{"formula": "Hf1 Ir2 Ni1 Si4", "sg": "Pm", "xc": "DFT (r2SCAN)", "density of states within about 0.2 eV of the Fermi energy [states/eV per atom]": 0.445}
{"formula": "L10 FeNi", "sg": "P4/mmm", "case": "-1% biaxial strain in the (001) plane", "xc": "RPBE", "density of states within about 0.2 eV of the Fermi energy [states/eV per atom]": 0.583, "average band velocity magnitude at E_F [10⁵ m/s]": 4.959, "near-E_F spin polarization [%]": -38.04, "maximum spin magnetic moment on a single atom [μB]": 2.649, "measured": "unstrained FeNi (alloy, Fm-3m): ordered moment = 2.6 μB (for Fe, neutron diffuse scattering)"}
{"formula": "Mo1 S4 Sn1", "sg": "Cm", "case": "+0.8% uniaxial strain along [010]", "xc": "PBE+D3(BJ)", "density of states within about 0.2 eV of the Fermi energy [states/eV per atom]": 0.321, "ΔE vs. the undeformed cell [meV/atom]": 0.390, "σ (uniaxial, tension positive) [GPa]": 0.973}
{"formula": "Ge4 Si3 Ta1", "sg": "P-43m", "xc": "DFT-PBE", "density of states within about 0.2 eV of the Fermi energy [states/eV per atom]": 0.457, "Voigt–Reuss–Hill shear modulus [GPa]": 25.59, "E_Hill [GPa]": 68.47, "elastic constant C11 [GPa]": 96.68, "elastic constant C12 [GPa]": 57.39, "elastic constant C44 [GPa]": 30.53}
{"formula": "Ru2 Ti1 W1", "sg": "P4/mmm", "case": "+3% biaxial strain in the (001) plane, other dimensions held", "xc": "DFT-PBEsol", "density of states within about 0.2 eV of the Fermi energy [states/eV per atom]": 0.796, "average band velocity magnitude at E_F [10⁵ m/s]": 3.883, "ΔE vs. the undeformed cell [meV/atom]": 45.43, "direction-averaged in-plane stress σ_ip (positive for tension) [GPa]": 16.48}
{"formula": "dhcp Pd", "sg": "P63/mmc", "case": "+2% biaxial strain in the (0001) plane", "xc": "WC", "density of states within about 0.2 eV of the Fermi energy [states/eV per atom]": 2.322, "average band velocity magnitude at E_F [10⁵ m/s]": 2.117}
{"formula": "α-manganese monoarsenide", "xc": "DFT-PBE", "density of states within about 0.2 eV of the Fermi energy [states/eV per atom]": 0.677, "average band velocity magnitude at E_F [10⁵ m/s]": 3.406, "near-E_F spin polarization [%]": -20.06, "maximum spin magnetic moment on a single atom [μB]": 2.898, "measured": "ordered moment = 3.4 μB (NiAs type, for Mn)"}
{"formula": "ε-elemental iron", "case": "+2.25% shear strain between [1-100] and [11-20]", "xc": "DFT (LDA)", "density of states within about 0.2 eV of the Fermi energy [states/eV per atom]": 1.134, "average band velocity magnitude at E_F [10⁵ m/s]": 3.955, "ΔE vs. the undeformed cell [meV/atom]": 3.271, "σ_shear [GPa]": 4.867}
{"formula": "In4ISe2S", "sg": "Cm", "case": "at 1 GPa", "xc": "DFT (LDA)", "density of states within about 0.2 eV of the Fermi energy [states/eV per atom]": 0.428}
{"formula": "CaZn2", "sg": "P6/mmm", "case": "-2% biaxial strain in the (0001) plane", "xc": "DFT-PBE", "density of states within about 0.2 eV of the Fermi energy [states/eV per atom]": 0.672, "average band velocity magnitude at E_F [10⁵ m/s]": 6.304, "direction-averaged in-plane stress σ_ip (positive for tension) [GPa]": -1.199}
{"formula": "Hg1 Ni6 Sn1", "sg": "R-3m", "xc": "DFT-PBEsol", "remark": "doubtful", "density of states within about 0.2 eV of the Fermi energy [states/eV per atom]": 0.834}
{"formula": "Si2 Sn3", "sg": "R3m", "xc": "RPBE", "remark": "doubtful", "density of states within about 0.2 eV of the Fermi energy [states/eV per atom]": 0.110}